Compound	Space group	Case	Functional	Remark	Result	experiment
hexagonal Al3Cu3Pt2	P-62m	-	SCAN+rVV10	-	density of states within about 0.2 eV of the Fermi level 0.255 states/eV per atom	-
orthorhombic GaInB2N4	Amm2	uniaxial strain ∥ [010]: +2.4%	DFT-HSE06	-	theoretical smallest direct gap 3.119 eV	-
monoclinic Sn3CdZnO8	Cm	+1.5% axial strain along [010] at fixed cross-section	DFT-r2SCAN	-	mean distance to the nearest neighbour 2.055 Å; shortest distance from Sn to its first shell of neighbours 2.022 Å; longest distance from Sn to its first shell of neighbours 2.124 Å	-
cubic Ti3Si	Pm-3m	-	PBEsol+DMFT	-	theoretical band gap 0.0 eV	-
orthorhombic Zn2Ag3Ca	Cmmm	-	DFT-HSE06	without LO-TO splitting	highest zone-center phonon frequency 200 cm⁻¹	-
rhombohedral BiLu2SbO6	R3	-	DFT-PBEsol	-	theoretical band gap 2.8 eV	-
tetragonal TiPS	P4/nmm	keeping the ZrPS lattice	DFT-r2SCAN	-	mean distance to the nearest neighbour 2.620 Å; mean distance from the Ti site to its 9 nearest neighbours 2.714 Å	-
rock-salt InN	Fm-3m	-	HISS	-	volume 12 Å³ per atom	InN (P63mc): volume = 15.39 Å³/atom (diffraction)
orthorhombic AgTiB	Cmcm	-	DFT-PBEsol	-	density of states within about 0.2 eV of the Fermi level 0.400 states/eV per atom; shear modulus (Hill average) 112.6 GPa; Young's modulus (Hill average) 277.3 GPa; Poisson's ratio (Hill average) 0.231; longitudinal speed of sound in a polycrystal 6.555 km/s; transverse speed of sound in a polycrystal 3.877 km/s	-
cubic K2SF6	Fm-3m	-	DFT (LDA)	-	theoretical band gap 3.8 eV	-
tetragonal ZrYSb	P4/nmm	-	DFT-r2SCAN	-	density of states within about 0.4 eV of the Fermi level 0.767 states/eV per atom; highest zone-centre vibration of the computed cell 236.0 cm⁻¹	-
ScInGaN3	P3m1	-	GW (G0W0@HSE06)	-	theoretical band gap 2.9 eV	-
tetragonal Sc2S	I4/mmm	-	DFT-r2SCAN	-	volume 18 Å³ per atom	-
LaIn2Al2	I4/mmm	-	HSE12s	-	density of states within about 0.4 eV of the Fermi level 0.426 states/eV per atom; highest zone-centre vibration of the computed cell 255.6 cm⁻¹	-
tetragonal BAl4As4Sb	I-4m2	-	DFT-r2SCAN	doubtful	static dielectric constant 12	-
orthorhombic SnHfO4	Cmmm	-2.25% equibiaxial strain in (100), other strain components zero	DFT-HSE06	-	theoretical smallest direct gap 4.450 eV	-
tetragonal Al2PbS4	I422	-	DFT-PBEsol	-	lowest optical phonon at the zone centre (negative if imaginary) 14.76 cm⁻¹; mean electronic relative permittivity 7.353; long-wavelength refractive index (mean over directions) 2.712; birefringence (extraordinary less ordinary index) -0.120	-
tetragonal W7Ta	P4/mmm	-	MACE-MPA-0 (machine-learned potential)	without LO-TO splitting	highest zone-center phonon frequency 206 cm⁻¹	-
orthorhombic Cd3S2Te	Imm2	-	PET-OMAD-S (machine-learned potential)	-	formation energy -0.5 eV per atom	-
GeSiC2	R3m	at 5 GPa	DFT-r2SCAN	doubtful: two programs disagree under PBEsol	lattice thermal conductivity across the c axis at 300 K 243.4 W/(m K)	-
trigonal RhSrRbF6	P312	-	DFT-HSE06	-	theoretical band gap 4.5 eV	-
orthorhombic TaW3	Pmm2	-	DFT-r2SCAN	-	volume 17 Å³ per atom	-
tetragonal Mg4RbP2As	P4/mmm	-	DFT-r2SCAN	-	hole mass (harmonic mean over directions) 0.895 m_e	-
Cs2KRhH6	Fm-3m	-	MACE-MPA-0 (machine-learned potential)	-	longitudinal speed of sound in a polycrystal 3.390 km/s; transverse speed of sound in a polycrystal 1.767 km/s; elastic Debye temperature 228.0 K	-
tetragonal TaAlGe	P4/nmm	keeping the MgTaGe lattice	r2SCAN+SOC	-	density of states within about 0.2 eV of the Fermi level 0.462 states/eV per atom	-
tetragonal CuNi2Mo	P4/mmm	-	WC	-	volume 12 Å³ per atom	-
orthorhombic Ga2BaTe4	Cccm	-	DFT-PBEsol	without LO-TO splitting	highest zone-center phonon frequency 231 cm⁻¹	-
tetragonal W5NbTa2	P-4m2	-	SevenNet-l3i5 (machine-learned potential)	-	elastic constant C44 63.43 GPa; Poisson's ratio (Hill average) 0.400; longitudinal speed of sound in a polycrystal 4.605 km/s; transverse speed of sound in a polycrystal 1.882 km/s; elastic Debye temperature 247.7 K	-
monoclinic VTa3Zn6O16	Cm	-	DFT-r2SCAN	doubtful	hole mass (harmonic mean over directions) 2.212 m_e	-
cooperite (PtS)	-	-	DFT-r2SCAN	-	lowest optical phonon at the zone centre (negative if imaginary) 108.0 cm⁻¹	-
orthorhombic Zn3Au2CuPd6	Cmmm	-	DFT-r2SCAN	-	volume 15 Å³ per atom	-
VPtAl	F-43m	-	DFT-PBEsol	-	volume 17 Å³ per atom	-